Simulation summary

crystal; symmetry; measured; functional; mean atomic volume [Å³/atom]
Be6NiCo2; P-62m; -; r2SCAN meta-GGA; 8.9
Ca4SbBr5; P2/m; -; r²SCAN+rVV10; 32.0
barium orthophosphate (Ba3(PO4)2); R-3m; volume 14.54 Å³/atom (diffraction); r2SCAN meta-GGA; 14.7
PtTe4; R-3m; -; r²SCAN+D4; 26.8
Ti4Nd3SrO12; Pm; -; r2SCAN meta-GGA; 12.1
LiSi2N3; Cmc21; -; r2SCAN meta-GGA; 9.7
CH2; P21/m; -; HSE06+D3; 7.3
VWO4; C2/m; -; r²SCAN+U; 12.7